TPSSh predicts that Cu2ZnGeTe4 in I-4 has a cell volume per atom of 27.1 Å³/atom.

r2SCAN meta-GGA predicts that D019 WCo₃ in P6₃/mmc, hexagonal (+1.5% (10-10) biaxial strain) has a cell volume per atom of 11.6 Å³/atom. In the lab, unstrained WCo3 (P63/mmc) shows a volume of 11.69 Å³/atom (diffraction).